First-principles data

r2SCAN+rVV10 run on Ba3Nb4O12 (No. 229) finished: average volume per atom = 13.9 Å³ per atom
r2SCAN run on Al2SiO5 (Cmcm) finished: average volume per atom = 9.2 Å³ per atom; vs experiment: Al2SiO5 (P-1): volume = 9.17 Å³/atom (298 K, diffraction)
HSEsol run on BaMg8Hg15Cd8S32 (I-4) finished: average volume per atom = 24.6 Å³ per atom
r2SCAN run on Mn3CoB4 (No. 6) finished: average volume per atom = 8.2 Å³ per atom
LDA run on Er3CuAl3Si2 (No. 189) finished: average volume per atom = 17.7 Å³ per atom
r2SCAN run on Ca11Cd(O2)6F12 (P1) finished: average volume per atom = 13.0 Å³ per atom
r2SCAN run on Sc3GaN (Pm-3m) finished: average volume per atom = 16.7 Å³ per atom
r2SCAN run on V8GaC4 (No. 194) finished: average volume per atom = 11.1 Å³ per atom
r2SCAN run on Dy4RuTe (No. 62) finished: average volume per atom = 26.1 Å³ per atom
r2SCAN run on Sc6Pd7Ga16 (No. 225) finished: average volume per atom = 16.6 Å³ per atom
r2SCAN run on Zr4PtGa (No. 97) finished: average volume per atom = 20.3 Å³ per atom
r2SCAN run on Hf3ZnN (No. 63) finished: average volume per atom = 16.3 Å³ per atom